Calculated properties

At the HSE06 level, NaCl-type ScSe shows a volume of 20.1 Å³/atom. In experiments on it, the volume is 20.09 Å³/atom (diffraction).
At the PBEsol+D3 level, B1 P1 Si2 (I-42d) (at 8 GPa) (remark: without LO-TO splitting) shows a highest zone-center phonon frequency of 841 cm-1.
At the HSE06 level, Al1 As2 B3 N1 P1 (Cm) shows a transverse speed of sound in a polycrystal of 5.168 km/s and an elastic Debye temperature of 729.1 K.
At the PBEsol level, In4 P3 Sb1 (P3m1) shows an elastic constant C44 of 21.74 GPa, a Poisson's ratio (Hill average) of 0.307, a Vickers hardness (empirical estimate) of 3.891 GPa, a longitudinal speed of sound in a polycrystal of 4.263 km/s, a transverse speed of sound in a polycrystal of 2.252 km/s and an elastic Debye temperature of 248.2 K.
At the PBEsol level, Pd2B (C2/m) shows a lowest optical phonon at the zone centre (negative if imaginary) of 103.4 cm⁻¹.
According to PBEsol, Pt1 S6 V1 Zr1 (P3m1) (remark: doubtful: it includes the strain energy of another functional's geometry) has a formation energy of -0.92 eV/atom.
At the rev-vdW-DF2 level, In2GaN2As (P3m1) (+3% shear strain between [1-100] and [11-20]) shows a density of states within about 0.2 eV of the Fermi level of 0.106 states/eV per atom, an energy relative to the unstrained cell of 2.502 meV/atom and a shear stress of 1.361 GPa.
According to SCAN, RhPb2 (Fm-3m) has a volume of 23.9 Å³/atom. In the lab, RhPb2 (I4/mcm) shows a volume of 21.64 Å³/atom (diffraction).
At the HSE06 level, Hf2 Ni1 Pt1 (Amm2) shows a calculated band gap of 0.00 eV.
According to rev-vdW-DF2, In1 Lu1 Zn1 (P-62m) (remark: doubtful: the pseudopotential, basis or grid may have caused an error; without LO-TO splitting) has a highest zone-center phonon frequency of 186 cm-1.
At the r2SCAN level, CdZnHg2SeTe3 (Cm) shows a density of 6.753 g/cm³, a mean distance to the nearest neighbour of 2.642 Å, a lattice constant a of 8.989 Å, a lattice constant b of 8.987 Å, a lattice constant c of 6.336 Å and a β of the conventional cell of 90.29 °.
At the optB88-vdW level, Ga1 Ge1 Mn1 (P4/nmm) shows a volume of 15.2 Å³/atom.
At the PET-OMat-S (machine-learned potential) level, D022 TaAl3 (-1% biaxial strain in the (100) plane) (remark: without LO-TO splitting) shows a highest zone-center phonon frequency of 353 cm-1.
According to r2SCAN, Al4 As1 In1 N4 (R3m) has a density of 4.374 g/cm³, a mean distance to the nearest neighbour of 1.966 Å, a lattice constant a of 3.317 Å, a lattice constant c of 42.27 Å and a mean distance from the N site to its 4 nearest neighbours of 2.006 Å.
According to r2SCAN, BaRuF6 (R-3m) has a formation energy of -2.91 eV/atom.
According to rVV10, LaV2Si2C (P4/mmm) has a volume of 15.8 Å³/atom.
According to r2SCAN, rutile (TiO2) (+3.6% shear strain between [110] and [001]) (remark: doubtful: two programs disagree under PBEsol) has a lowest optical phonon at the zone centre (negative if imaginary) of -58.69 cm⁻¹.
At the PBEsol level, Ag1 Cd3 (Cmmm) (remark: without LO-TO splitting) shows a highest zone-center phonon frequency of 158 cm-1.
At the r2SCAN level, In1 O4 W1 (P2_1/c) (-1.2% uniaxial strain along [100]) shows a volume of 12.0 Å³/atom.
At the LDA level, Au4 Pt1 (I4/m) (+1.5% biaxial strain in the (100) plane) shows a volume of 16.3 Å³/atom.
At the HSE06 level, Ge4 Hf1 Ni4 Ti2 Zr1 (Pm) shows a calculated band gap of 0.80 eV.
At the PBEsol level, Bi1 Cu1 O4 (I-4) shows a volume of 13.9 Å³/atom.
According to PET-OMAD-S (machine-learned potential), MgTe (F-43m) has a bulk modulus of 41 GPa.
At the r2SCAN+rVV10 level, Ni1 Ru1 (P3m1) shows a density of states within about 0.2 eV of the Fermi level of 1.403 states/eV per atom.